DFT results

| Crystal | Symmetry | Case | Theory | Remark | Volume per atom [A^3/atom] | observed |
|---|---|---|---|---|---|---|
| Al4 Pt1 Sn1 | #123 | - | r2SCAN meta-GGA | - | 19.7 | - |
| Ir3 Sn4 | #166 | - | MACE-MPA-0 (machine-learned potential) | - | 20.6 | - |
| inverse perovskite Ca3SnO | - | - | mBEEF | - | 23.0 | volume = 22.59 Å³/atom (diffraction) |
| Co2 Fe3 | #15 | - | GGA-PBEsol | - | 9.8 | - |
| Pt1 Sn1 Te6 V1 | #8 | - | r2SCAN meta-GGA | - | 28.8 | - |
| Fe1 Ga1 U1 | #189 | +1.6% uniaxial strain along [0001] | MACE-MPA-0 (machine-learned potential) | - | 16.4 | - |
| Mn1 O6 Re1 Sr2 | #225 | - | GGA-PBEsol | doubtful | 11.8 | - |
| Mn5FeAu2N2 | I4/mmm | - | GGA-PBEsol | - | 11.9 | - |
| Pt2Al | Pnma | +2.4% biaxial strain in the (010) plane | PET-MAD-S 1.6 (machine-learned potential) | - | 15.0 | - |
| Ruddlesden-Popper Ba4Zr3S10 | #139 | -3% uniaxial strain along [110] | r2SCAN meta-GGA | - | 26.2 | - |
| Al1 In6 P1 Sb6 | #44 | - | SevenNet-0 (machine-learned potential) | - | 33.9 | - |
| SbFeO3 | R3c | - | GAM | not the ground state; doubtful | 14.9 | - |
| K3NaAg2SbBi | P1 | - | GGA-PBEsol | - | 32.0 | - |
| Mo1 S8 V2 | #35 | - | rev-vdW-DF2 | - | 25.7 | - |
| Ba2 N4 P1 V1 | #99 | - | SevenNet-l3i5 (machine-learned potential) | - | 15.5 | - |
| Cu1 Pt1 | #221 | - | GGA-PBEsol | - | 13.1 | - |
| Mo1 Pt2 | #71 | at 12 GPa | TM | - | 14.4 | Mo1 Pt2 (Immm) at ambient pressure: volume = 15.06 Å³/atom (diffraction) |
| Hf1 Pd1 Sc2 | #123 | - | MACE-MPA-0 (machine-learned potential) | - | 20.4 | - |
| Ir1 O4 Ta1 | #31 | - | MACE-MPA-0 (machine-learned potential) | - | 11.6 | - |
| Ca1 P1 Pt1 | #26 | - | HSE06 hybrid DFT | - | 19.7 | - |
| Zn2SiO4-V | #74 | -2.4% biaxial strain in the (100) plane | r2SCAN meta-GGA | - | 9.7 | unstrained Zn2SiO4 (Imma): volume = 9.90 Å³/atom (diffraction) |
| C1 S2 | #64 | at 2 GPa | r2SCAN+D3(BJ) | - | 21.6 | - |
| Al5 Ga1 P6 | #157 | +0.5% uniaxial strain along [11-20] | GGA-PBEsol | - | 20.5 | - |
| C1 Fe2 Sn1 W1 | #123 | +2% biaxial strain in the (001) plane | DFT-LDA | - | 12.6 | - |